Calculated properties

* BC₃ClCsF₉ (P2₁3, No. 198): r2SCAN meta-GGA gap slope with pressure 107 meV/GPa, calculated gap slope with log volume -1.01 eV, calculated least direct gap slope with log volume -1.12 eV, hydrostatic bulk modulus 9.4 GPa
* AlCa₂Na₅O₁₆P₄ (Cc, No. 9): r2SCAN meta-GGA gap slope with pressure 75.0 meV/GPa, calculated gap slope with log volume -4.34 eV, hydrostatic bulk modulus 57.9 GPa
* Cl₆OSr₄ (P6₃mc, No. 186): r2SCAN+rVV10 gap slope with pressure 91.0 meV/GPa, calculated gap slope with log volume -3.78 eV, calculated least direct gap slope with log volume -3.98 eV, hydrostatic bulk modulus 41.5 GPa
* ZnBeGe2N4 (I-4): r2SCAN meta-GGA gap slope with pressure 30.1 meV/GPa, calculated gap slope with log volume -5.91 eV, calculated least direct gap slope with log volume -5.91 eV, hydrostatic bulk modulus 197 GPa
* C₁₄H₁₂N₄O₃ (P1̄, No. 2): r2SCAN+rVV10 gap slope with pressure -27.1 meV/GPa, calculated gap slope with log volume 0.37 eV, calculated least direct gap slope with log volume 0.55 eV, hydrostatic bulk modulus 13.8 GPa
* vacancy-ordered double perovskite Br₆Cs₂Sn (Fm3̄m, No. 225): r2SCAN+rVV10 gap slope with pressure -145 meV/GPa, calculated gap slope with log volume 2.20 eV, calculated least direct gap slope with log volume 2.20 eV, hydrostatic bulk modulus 15.2 GPa [expt.: bulk modulus = 11 GPa (powder, synchrotron X-ray diffraction to 20 GPa)]
* As₂Na₂Th (P3̄m1, No. 164): r2SCAN+rVV10 gap slope with pressure 5.1 meV/GPa, calculated gap slope with log volume -0.24 eV, calculated least direct gap slope with log volume -0.11 eV, hydrostatic bulk modulus 47.8 GPa
* CuHfNS (R3̄m, No. 166): r2SCAN meta-GGA gap slope with pressure 20.1 meV/GPa, calculated gap slope with log volume -3.07 eV, calculated least direct gap slope with log volume -4.49 eV, hydrostatic bulk modulus 153 GPa